First-principles data

1. monoclinic ordered Sn$_{0.5}$Si$_{3.5}$C (Cm), (001) biaxial strain, ε = -1.6%: r2SCAN volume 16.6 Å³/atom
2. MnGeO2 (Cmc21): rev-vdW-DF2 volume 13.5 Å³/atom
3. Hg3Zn2Te5 (Cm): PET-OMat-S (machine-learned potential) volume 33.8 Å³/atom
4. Hf2TiVO8 (Pmm2), at 1.5 GPa: SevenNet-l3i5 (machine-learned potential) volume 12.8 Å³/atom
5. trigonal ZrMoSi$_2$C$_4$ (P3m1), P3m1 ordered phase, 40% dissimilar pairs: r2SCAN+D3(BJ)-ATM volume 12.4 Å³/atom
6. tetragonal Sc$_5$Pt$_4$Sn (P4/mmm), uniaxially strained by +2.4% along [100]: r2SCAN (remark: doubtful: the k-mesh, or the interpolation on it, may be too coarse) volume 18.9 Å³/atom
7. tetragonal MgCu$_2$SiTe$_4$ (I$\bar{4}$2m): HSE06 volume 28.0 Å³/atom
8. trigonal NbW$_3$S$_5$Te$_3$ (P3m1), (0001) biaxial strain, ε = +3%: r2SCAN+D3(BJ) volume 21.8 Å³/atom
9. trigonal TiCo$_2$Si$_6$ (P$\bar{3}$m1): PET-OMat-S (machine-learned potential) volume 14.1 Å³/atom
10. cubic Mo$_{15}$Co (Pm$\bar{3}$m), uniaxially strained by +1.5% along [111]: SevenNet-0 (machine-learned potential) volume 15.6 Å³/atom
11. In3AlP2Sb2 (P3m1), -0.5% biaxial strain in the (10-10) plane: LAK volume 30.0 Å³/atom
12. orthorhombic HfTa$_3$Nb$_4$ (Cmmm): PBEsol volume 17.9 Å³/atom
13. trigonal TaSn$_2$Se$_4$Te$_2$ (P3m1): SCAN+rVV10 volume 26.7 Å³/atom
14. K2GeI4 (I4/mmm): r2SCAN volume 43.2 Å³/atom
15. triclinic C$_{20}$H$_{14}$N$_2$ (P$\bar{1}$): HSE06+D3 volume 9.1 Å³/atom [experiment: volume = 9.28 Å³/atom (296 K, diffraction)]
16. wurtzite-derived Mg$_2$PN$_3$, (100) biaxial strain, ε = +1.2%: r2SCAN volume 10.9 Å³/atom [experiment: unstrained Mg2PN3 (Cmc21): volume = 10.87 Å³/atom (diffraction)]
17. Fe6GaTl (P4/mmm), -0.75% biaxial strain in the (001) plane: r2SCAN volume 13.1 Å³/atom
18. rhombohedral BaHfP$_2$ (R$\bar{3}$m): r2SCAN+SOC volume 24.5 Å³/atom
19. WTi2IrO8 (Cmm2), -0.75% uniaxial strain along [001]: PBEsol volume 10.7 Å³/atom
20. karelianite (vanadium sesquioxide), (11$\bar{2}$0) biaxial strain, ε = -0.5%: PBEsol (remark: doubtful) volume 9.4 Å³/atom [experiment: unstrained V2O3 (R-3c): volume = 9.91 Å³/atom (diffraction)]
21. triclinic C$_{18}$H$_{10}$Cl$_2$O$_2$S$_2$ (P$\bar{1}$), at a pressure of 1.5 GPa: r2SCAN+D4 volume 10.1 Å³/atom [experiment: C18H10Cl2O2S2 (P-1) at ambient pressure: volume = 11.20 Å³/atom (130 K, diffraction)]
22. tetragonal PdCuGa$_2$ (P4/mmm): SevenNet-l3i5 (machine-learned potential) volume 14.6 Å³/atom
23. rhombohedral Pd$_6$Se (R$\bar{3}$m): PBEsol volume 15.0 Å³/atom
24. trigonal ZrNbC$_2$ (P$\bar{3}$m1): HSEsol volume 11.7 Å³/atom